First-principles data

Q: What does GFN1-xTB (tight binding) give for ordered Si0.5Ge0.5 in Pmma ((001)-plane biaxial strain: +1%) (remark: without LO-TO splitting)?
A: The highest phonon wavenumber at q = 0 (without LO–TO splitting) is 425 1/cm.
Experiment gives Si0.5Ge0.5 (diamond-type random alloy, Fd-3m) a highest zone-centre phonon of 490 cm⁻¹ (film, 300 K, Raman scattering).

Task: estimate the DFT-PBEsol result for CuGaSe2 in I41/amd (remark: doubtful: it includes the strain energy of another functional's geometry).
Answer: formation energy per atom -0.26 eV atom⁻¹
Experiment gives CuGaSe2 (I-42d) a formation enthalpy of -316.6 kJ/mol, or -0.8203 eV/atom.

Q: What does SCAN give for LiMnPO4 in I-4?
A: The net magnetization is 0.71 μB per atom.

Q: What does DFT-r2SCAN give for ordered Ta0.5Nb0.5O2 in P21/c ((100)-plane biaxial strain: +3.6%)?
A: The density of states N(E) averaged over approximately E_F ± 0.4 eV is 0.376 states/eV per atom and the mean in-plane normal stress in the tension-positive convention is 14.64 GPa.

Q: What does DFT-r2SCAN give for ordered AlP0.5As0.5 in Pmn21?
A: The transverse wave speed c_T in a polycrystalline solid is 3.983 km s⁻¹ and the Debye temperature Θ_D from the average sound velocity is 472.8 K.

Task: estimate the rev-vdW-DF2 result for V4SSeTe6 in P3m1.
Answer: D_calc 6.351 g/cc, avg. NN distance r_NN 2.611 Å, length of lattice vector a 3.493 Å, c lattice constant 26.73 Å and average nearest-neighbor distance at the 6-coordinate V site 2.636 Å

Q: What does rev-vdW-DF2 give for AlP in P63/mmc (at p = 3 GPa)?
A: The calculated bandgap is 0.00 eV.
As measured, AlP (F-43m) at ambient pressure has a band gap of 2.45 eV (300 K, indirect).

Task: estimate the PET-OMat-S (machine-learned potential) result for Ru2Ir3Si10 in I4/mmm.
Answer: average volume per atom 15.5 A^3/atom

Task: estimate the MACE-MPA-0 (machine-learned potential) result for NaCuO in P4/mmm.
Answer: compression modulus 56 GPa

Task: estimate the CHGNet 0.3.0 (machine-learned potential) result for GdCuSb2 in P4/nmm ((100)-plane biaxial strain: -1%).
Answer: average volume per atom 23.1 A^3/atom

Task: estimate the HSEsol result for ZrWO5 in Pm.
Answer: calculated minimum vertical band gap 2.104 eV

Task: estimate the DFT-HSE06 result for ordered Mg0.25Zn0.75Se in P3m1 (+4.5% (0001) biaxial strain, out-of-plane dimension fixed).
Answer: calculated bandgap 2.03 eV

Q: What does DFT-PBEsol give for a two-dimensional crystal of WMoS3Se (remark: doubtful)?
A: The electron affinity (EA) is 3.66 eV.

Q: What does SevenNet-0 (machine-learned potential) give for a two-dimensional crystal of ZrSSe?
A: The minimum optical phonon frequency ω_min at the Γ point (imaginary modes negative) is 117.4 1/cm.

Q: What does DFT-PBEsol give for PbLaAlO4 in I4mm?
A: The calculated minimum vertical band gap is 2.332 eV.

Task: estimate the DFT-r2SCAN result for RuNiSi2 in P21.
Answer: minimum optical phonon frequency ω_min at the Γ point (imaginary modes negative) 143.8 1/cm